r²SCAN+U run on tetragonal PbVO4 (No. 88) finished: formation energy per atom = -1.9 eV atom⁻¹
PBEsol run on trigonal V4CoGe3 (No. 162) finished: formation energy per atom = -0.3 eV atom⁻¹
r²SCAN+U+rVV10 run on TiCl (C2/m) finished: formation energy per atom = -1.2 eV atom⁻¹
r2SCAN run on Cs2Ba2U2O9 (P1), no spin finished: formation energy per atom = -3.0 eV atom⁻¹
r²SCANh run on tetragonal SrCaZnN2 (No. 107) finished: formation energy per atom = -0.7 eV atom⁻¹
r2SCAN run on tetragonal Li2CdGe (No. 129) finished: formation energy per atom = -0.3 eV atom⁻¹
r2SCAN run on orthorhombic BaZn2P2 (No. 62) finished: formation energy per atom = -0.8 eV atom⁻¹
r²SCANh run on KNa(NO3)2 (R3m) finished: formation energy per atom = -1.0 eV atom⁻¹
r²SCAN+rVV10 run on η-Mn3N2 (No. 139) finished: formation energy per atom = -0.6 eV atom⁻¹; vs lab value: formation enthalpy -194 kJ/mol (give or take 0.016, for the composition Mn₃N₁.₉₅, by oxide melt solution calorimetry)
r²SCAN+D4 run on CN2S2Cl (P21/c) finished: formation energy per atom = 0.2 eV atom⁻¹
r²SCAN+U run on orthorhombic MnFeO2(OH)2 (No. 43) finished: formation energy per atom = -1.6 eV atom⁻¹
r²SCAN+rVV10 run on orthorhombic Bi2O3 (No. 62) finished: formation energy per atom = -1.3 eV atom⁻¹; vs lab value: Bi2O3 (P21/c): formation enthalpy -138 kcal/mol (298 K)